{"compound": "K2NaBi", "space_group": "F-43m", "method": "DFT (PBEsol)", "remark": "without LO-TO splitting", "maximum zone-center phonon frequency (no LO-TO splitting) [1/cm]": 124}
{"compound": "K₂CoF₂Br₂", "space_group": "C2/m", "method": "DFT (r2SCAN)", "remark": "without LO-TO splitting", "maximum zone-center phonon frequency (no LO-TO splitting) [1/cm]": 476}
{"compound": "Hf2ZrTiO8", "space_group": "Imm2", "method": "DFT (PBEsol)", "remark": "without LO-TO splitting", "maximum zone-center phonon frequency (no LO-TO splitting) [1/cm]": 797}
{"compound": "SnMgSSe", "space_group": "P4̄m2", "method": "DFT (PBEsol)", "remark": "without LO-TO splitting", "maximum zone-center phonon frequency (no LO-TO splitting) [1/cm]": 306}
{"compound": "Ag₂O₃", "space_group": "Fdd2", "system": "+3% uniaxial strain along [001]", "method": "SevenNet-l3i5+D3(BJ) (machine-learned potential)", "remark": "without LO-TO splitting", "maximum zone-center phonon frequency (no LO-TO splitting) [1/cm]": 514}
{"compound": "Hf₃TiRh₄P₄", "space_group": "P4̄3m", "system": "on the lattice of Hf3TiRh4As4", "method": "hybrid DFT (HSE06)", "remark": "without LO-TO splitting", "maximum zone-center phonon frequency (no LO-TO splitting) [1/cm]": 289}
{"compound": "InBiOTe", "space_group": "Cmme", "system": "at 1.5 GPa", "method": "DFT (r2SCAN)", "remark": "without LO-TO splitting", "maximum zone-center phonon frequency (no LO-TO splitting) [1/cm]": 376}
{"compound": "Sr₂ScSbO₆", "space_group": "I4/m", "system": "-0.8% biaxial strain in the (110) plane", "method": "DFT (PBEsol)", "remark": "without LO-TO splitting", "maximum zone-center phonon frequency (no LO-TO splitting) [1/cm]": 782}
{"compound": "InAl₃As₂P₂", "space_group": "P3m1", "method": "PET-OMat-S (machine-learned potential)", "remark": "without LO-TO splitting", "maximum zone-center phonon frequency (no LO-TO splitting) [1/cm]": 435}
{"compound": "InGa2P3", "space_group": "I-4m2", "method": "DFT (PBEsol)", "remark": "without LO-TO splitting", "maximum zone-center phonon frequency (no LO-TO splitting) [1/cm]": 357}
{"compound": "chalcopyrite CdGeAs₂", "system": "+3% uniaxial strain along [110]", "method": "DFT (r2SCAN)", "remark": "without LO-TO splitting", "maximum zone-center phonon frequency (no LO-TO splitting) [1/cm]": 261, "experimental value": "unstrained CdGeAs2 (I-42d): highest zone-centre phonon = 273.7 cm⁻¹ (room-temperature micro-Raman)"}
{"compound": "Ir", "space_group": "R3̄m", "method": "rev-vdW-DF2", "remark": "without LO-TO splitting", "maximum zone-center phonon frequency (no LO-TO splitting) [1/cm]": 192}
{"compound": "CaTl2Te4", "space_group": "Cccm", "method": "DFT (PBEsol)", "remark": "without LO-TO splitting", "maximum zone-center phonon frequency (no LO-TO splitting) [1/cm]": 162}
{"compound": "BaAg2P2", "space_group": "I4/mmm", "method": "DFT (PBEsol)", "remark": "without LO-TO splitting", "maximum zone-center phonon frequency (no LO-TO splitting) [1/cm]": 347}
{"compound": "TaNiCuSi2", "space_group": "I-4m2", "method": "DFT (r2SCAN)", "remark": "without LO-TO splitting", "maximum zone-center phonon frequency (no LO-TO splitting) [1/cm]": 580}
{"compound": "vacancy-ordered double perovskite Cs2PtCl6", "space_group": "Fm-3m", "system": "at 3 GPa", "method": "DFT (PBEsol)", "remark": "without LO-TO splitting", "maximum zone-center phonon frequency (no LO-TO splitting) [1/cm]": 344, "experimental value": "Cs2PtCl6 (Fm-3m) at ambient pressure: highest zone-centre phonon = 338.9 cm⁻¹ (low-temperature Raman)"}
{"compound": "Li₃AgBr₃I", "space_group": "Cm", "method": "DFT (PBEsol)", "remark": "without LO-TO splitting", "maximum zone-center phonon frequency (no LO-TO splitting) [1/cm]": 340}
{"compound": "CaSc₃", "space_group": "P6̄m2", "method": "DFT (PBEsol)", "remark": "without LO-TO splitting", "maximum zone-center phonon frequency (no LO-TO splitting) [1/cm]": 234}
{"compound": "Sc₃Ir₂In", "space_group": "P4/mmm", "method": "HISS", "remark": "without LO-TO splitting", "maximum zone-center phonon frequency (no LO-TO splitting) [1/cm]": 355}
{"compound": "AgCuSn₂", "space_group": "P4/mmm", "method": "DFT (r2SCAN)", "remark": "without LO-TO splitting", "maximum zone-center phonon frequency (no LO-TO splitting) [1/cm]": 117}
{"compound": "MgAlGaSnAs₄", "space_group": "I4̄", "system": "at 3 GPa", "method": "MACE-MPA-0 (machine-learned potential)", "remark": "without LO-TO splitting", "maximum zone-center phonon frequency (no LO-TO splitting) [1/cm]": 344}
{"compound": "C54 TiGe₂", "space_group": "Fddd", "system": "+1% biaxial strain in the (100) plane", "method": "PET-OMat-S (machine-learned potential)", "remark": "without LO-TO splitting", "maximum zone-center phonon frequency (no LO-TO splitting) [1/cm]": 279}
{"compound": "Na2HfSO6", "space_group": "R-3", "method": "HISS+SOC", "remark": "without LO-TO splitting", "maximum zone-center phonon frequency (no LO-TO splitting) [1/cm]": 1000}
{"compound": "Cu3Au-type Pt₃Cd", "system": "+1.6% biaxial strain in the (001) plane, other dimensions held", "method": "hybrid DFT (HSE06)", "remark": "without LO-TO splitting", "maximum zone-center phonon frequency (no LO-TO splitting) [1/cm]": 178}